crystal & space group & system & theory & remark & computed band-gap energy [eV] & lab value \\
\hline
C10H6N2O4 & P-1, #2 & external pressure of 3 GPa & HSE06+D3(BJ) & - & 2.77 & - \\
MgCuSTe & P4/mmm, #123 & - & PBEsol+D3(BJ) & - & 0.00 & - \\
CoPt7 & I4/mmm, #139 & - & LDA & - & 0.00 & - \\
HfZr2Ti2O10 & R3m, #160 & external pressure of 15 GPa & vdW-DF-C09 & - & 1.91 & - \\
stannite Ag2ZnSiSe4 & - & -1.5% (001) biaxial strain & HSE12s & - & 1.54 & - \\
Rb2LaSbTe3S & Pm, #6 & - & evGW@r2SCAN & - & 2.56 & - \\
In2Al3PAs4 & Imm2, #44 & +3% (001) biaxial strain & HSE06 & - & 1.77 & - \\
TaV2Si6 & C222, #21 & -1.5% (001) biaxial strain & r2SCAN+rVV10 & - & 0.00 & - \\
Pd3AuSn6 & R-3m, #166 & - & HSEsol & - & 0.00 & - \\
Pd5Cu3 & P4/mmm, #123 & keeping the Au5Cu3 lattice & GAM & doubtful: it relaxed to a cell whose proportions differ from the given one's by over 8% & 0.00 & - \\
SrPtGa2Si & I4mm, #107 & - & SCAN & - & 0.00 & - \\
Mn3Si (trimanganese silicide) & P63/mmc, #194 & 120° spin structure & r2SCAN & - & 0.00 & Mn3Si (Fm-3m): band gap = 0 eV (a metal, no gap) \\
Ca3In2O6 & I4/mmm & - & PBEsol & - & 1.02 & - \\
HgZn3SSe3 & Cm, #8 & - & PBEsol & - & 0.53 & - \\
MoCo5 & Cmmm, #65 & - & PBEsol+DMFT & - & 0.00 & - \\
InAlPSb & P3m1 & - & LDA & - & 0.00 & - \\